First-principles data

| Formula | Space group | Case | expt. | Functional | Remark | ω_max(Γ) [cm^-1] |
|---|---|---|---|---|---|---|
| tetragonal BaSr₂GaO | P4/mmm, No. 123 | - | - | DFT (PBEsol) | without LO-TO splitting | 229 |
| trigonal CdHgSe₂ | P3m1, No. 156 | - | - | optB88-vdW | without LO-TO splitting | 193 |
| YAlPAs | R3m | - | - | r²SCAN+D3(BJ)-ATM | without LO-TO splitting | 431 |
| rhombohedral Cd₅SSe₃Te | R3m, No. 160 | under uniaxial strain of +2.4% in the [112̄0] direction, other dimensions fixed | - | PET-MAD-S 1.6 (machine-learned potential) | without LO-TO splitting | 264 |
| La2PdCu | Fm-3m | - | - | MACE-MPA-0 (machine-learned potential) | without LO-TO splitting | 89 |
| monoclinic Pb₆S₅ | C2/m, No. 12 | +2% equibiaxial strain in (001) | - | r2SCAN meta-GGA | without LO-TO splitting | 223 |
| hexagonal BCl₃ | P6₃/m, No. 176 | at a pressure of 1 GPa | - | vdW-DF3-opt2 | without LO-TO splitting | 903 |
| trigonal Cu₂ThSb₂ | P3̄m1, No. 164 | - | - | DFT (PBEsol) | without LO-TO splitting | 220 |
| orthorhombic Sc₂NiSb | Amm2, No. 38 | - | - | HSE06 hybrid DFT | without LO-TO splitting | 246 |
| rhombohedral MoRu₄Co | R3, No. 146 | +1.6% equibiaxial strain in (0001) | - | PET-OMat-S (machine-learned potential) | without LO-TO splitting | 230 |
| VFe4AlSi2 | R-3m | - | - | r2SCAN meta-GGA | without LO-TO splitting | 397 |
| monoclinic Ta₅Mo | C2/m, No. 12 | - | - | r2SCAN meta-GGA | without LO-TO splitting | 210 |
| triclinic Te₂O₃F₂ | P1̄, No. 2 | +2% biaxial strain in (001), no Poisson relaxation | - | HSE06+D3(BJ) | without LO-TO splitting | 768 |
| K2NiF4-type Sr₂TiO₄ | - | under +1.5% shear between [100] and [001] | unstrained Sr2TiO4 (I4/mmm): highest zone-centre phonon = 578 cm⁻¹ (powder, Raman) | r2SCAN meta-GGA | without LO-TO splitting | 565 |
| tetragonal LiAgIn₂S₄ | I4̄, No. 82 | cell parameters taken from LiAgGa₂S₄ | - | r²SCAN+D3(BJ)-ATM | without LO-TO splitting | 505 |
| trigonal BaSrAg₂P₂ | P3̄m1, No. 164 | - | - | vdW-DF2 | without LO-TO splitting | 185 |
| Mg5GaSn | P4/mmm | - | - | PET-OMAD-S (machine-learned potential) | without LO-TO splitting | 261 |
| rhombohedral Mg₂Hg₂ZnTe₅ | R3m, No. 160 | - | - | DFT (PBEsol) | without LO-TO splitting | 269 |
| tetragonal Cu₃AsTe₄ | I4̄2m, No. 121 | - | - | r2SCAN meta-GGA | without LO-TO splitting | 193 |
| TiWVC3 | P3m1 | -1% biaxial strain in the (10-10) plane | - | PET-OMAD-S (machine-learned potential) | without LO-TO splitting | 697 |
| L12 TiAl₃ | Pm3̄m, No. 221 | under +4.5% shear between [110] and [001] | - | r2SCAN meta-GGA | without LO-TO splitting | 375 |
| rhombohedral Ga₂Al₂BP₅ | R3m, No. 160 | +1% equibiaxial strain in (101̄0) | - | DFT (PBEsol) | without LO-TO splitting | 692 |
| Mg2Si | P-62m | - | Mg2Si (Fm-3m): highest zone-centre phonon = 267 cm⁻¹ (at 300 K) | DFT (PBEsol) | without LO-TO splitting | 328 |
| tetragonal AgZn₂InSe₄ | I4̄2m, No. 121 | - | - | SevenNet-0 (machine-learned potential) | without LO-TO splitting | 196 |